Simulation summary

We ran PBEsol on cubic ZnN2O6 [Pa-3, No. 205] and found that its cell length a is 7.484 Å, its ρ_calc is 3.001 g/cm³, its nearest-neighbor distance averaged over all atoms is 1.350 Å, its min. N–1NN distance is 1.255 Å and its maximum distance from N to its first-shell neighbors is 1.255 Å.
When trigonal GeTi3O8 [P312, No. 149] (-1.5% strain applied along the [0001] axis) is calculated with PBEsol, the lowest zone-centre optic mode frequency (negative when imaginary) is -39.50 cm⁻¹.
Experimentally, BAs (F-43m) at ambient pressure has a volume of 13.63 Å³/atom (diffraction). When cubic BAs (pressure: 4 GPa) is calculated with PBEsol, the mean atomic volume is 13.2 Å³/atom.
When orthorhombic RhPtO4 [Pmmm, No. 47] ((001) plane strained biaxially by -1.2%) is calculated with optB88-vdW, the electronic DOS in a window of about ±0.4 eV centered on the Fermi energy is 0.544 states/eV per atom.
When B1 LaAs (+0.5% strain applied along the [111] axis) is calculated with revPBE+D3(BJ) (remark: without LO-TO splitting), the highest-frequency Γ mode without LO–TO splitting is 144 cm⁻¹.
We ran BLYP+SOC on a two-dimensional crystal of PbSn3O4 (remark: doubtful) and found that its ionization potential (IP) is 5.10 eV.
We ran LDA on tetragonal Fe2Co2Pt [I4mm, No. 107] and found that its largest local spin magnetic moment μ_spin is 2.545 Bohr magnetons.
As measured, Fe0.5Ni0.5 (alloy, Fm-3m) has an ordered moment of 2.6 μB (for Fe, neutron diffraction and magnetometry). When L10 NiFe is calculated with LDA, the DOS at EF is 0.693 states/eV per atom, the avg. Fermi velocity vF is 4.091 10⁵ m/s, the spin polarisation in the vicinity of the Fermi level is -5.75 % and the largest local spin magnetic moment μ_spin is 2.275 Bohr magnetons.